When Bi2TaO5F (space group Pca21) is calculated with DFT (r2SCAN), the calculated electronic band gap is 3.0 eV.
We ran hybrid DFT (HSE06) on Bi2B8O15 (space group P21) and found that its calculated electronic band gap is 5.9 eV.
When BiMnO4 (space group I41/a) is calculated with hybrid DFT (HSE06), the calculated electronic band gap is 2.1 eV.
We ran DFT (r2SCAN) on La3Mg7Zn4 (space group C2/m) and found that its calculated electronic band gap is 0.0 eV.
We ran hybrid DFT (HSE06) on Ba4MgRe2O12 (space group R3m) and found that its calculated electronic band gap is 3.4 eV.
When LaNi2Au3 (space group P6/mmm) is calculated with hybrid DFT (HSE06), the calculated electronic band gap is 0.0 eV.
We ran r2SCAN+U on La2CuO4 (lanthanum cuprate) (space group Cmce) and found that its calculated electronic band gap is 1.7 eV.
When Ba6Te3Se2S (space group C2/m) is calculated with hybrid DFT (HSE06), the calculated electronic band gap is 2.4 eV.
When AgAu (space group Pmmn) is calculated with DFT (r2SCAN), the calculated electronic band gap is 0.0 eV.
We ran hybrid DFT (HSE06) on GaI3 (space group P21/c) and found that its calculated electronic band gap is 3.1 eV.
We ran hybrid DFT (HSE06) on PaFeNiH6 (space group P-6m2) and found that its calculated electronic band gap is 0.0 eV.
When V2RhPd (space group P4/mmm) is calculated with DFT (r2SCAN), the calculated electronic band gap is 0.0 eV.
When Ce5UN6 (space group C2/m) is calculated with hybrid DFT (HSE06), the calculated electronic band gap is 0.0 eV.
When NiCuAs6 (space group C2/m) is calculated with hybrid DFT (HSE06), the calculated electronic band gap is 0.0 eV.
When YMoO4 (space group C2/c) is calculated with hybrid DFT (HSE06), the calculated electronic band gap is 1.4 eV.
We ran hybrid DFT (HSE06) on NaBa3NpO6 (space group R-3c) and found that its calculated electronic band gap is 3.1 eV.
When (NH4)2InF5 (space group C2/c) is calculated with r2SCAN+rVV10, the calculated electronic band gap is 5.9 eV.
When WB2 (space group R-3m) is calculated with DFT (r2SCAN), the calculated electronic band gap is 0.0 eV. Experiment gives WB2 (P63/mmc) a band gap of 0 eV (metallic, no gap).
When RbV3O8 (space group P21/m) is calculated with hybrid DFT (HSE06), the calculated electronic band gap is 3.5 eV.
When RbCoAsF6 (space group P1) is calculated with hybrid DFT (HSE06), the calculated electronic band gap is 5.0 eV.
We ran DFT (r2SCAN) on Fe3Rh2Pt3 (space group Immm) and found that its calculated electronic band gap is 0.0 eV.
When BaSeS (space group Cccm) is calculated with hybrid DFT (HSE06), the calculated electronic band gap is 1.6 eV.
When K3AgF7 (space group Cm) is calculated with hybrid DFT (HSE06), the calculated electronic band gap is 2.0 eV.
We ran hybrid DFT (HSE06) on NaSmP2S6 (space group P21/c) (remark: 4f levels left out) and found that its calculated electronic band gap is 3.8 eV.
When C6H7ClO4S (space group P212121) is calculated with hybrid DFT (HSE06), the calculated electronic band gap is 5.5 eV.
When Na3Nd2YS6 (space group C2/m) is calculated with hybrid DFT (HSE06) (remark: 4f levels left out), the calculated electronic band gap is 3.1 eV.
When SrRh2GaSn (space group P4/nmm) is calculated with DFT (r2SCAN), the calculated electronic band gap is 0.0 eV.
When TlH2AsO4 (space group I-42d) is calculated with hybrid DFT (HSE06), the calculated electronic band gap is 5.5 eV.
We ran hybrid DFT (HSE06) on InMo4O6 (space group P4/mbm) and found that its calculated electronic band gap is 0.0 eV.
We ran hybrid DFT (HSE06) on YAuO (space group P4/nmm) and found that its calculated electronic band gap is 0.0 eV.
When Pd6As2Se (space group C2/m) is calculated with DFT (r2SCAN), the calculated electronic band gap is 0.0 eV.
We ran hybrid DFT (HSE06) on CaPo (calcium polonide) (space group Fm-3m) and found that its calculated electronic band gap is 2.1 eV.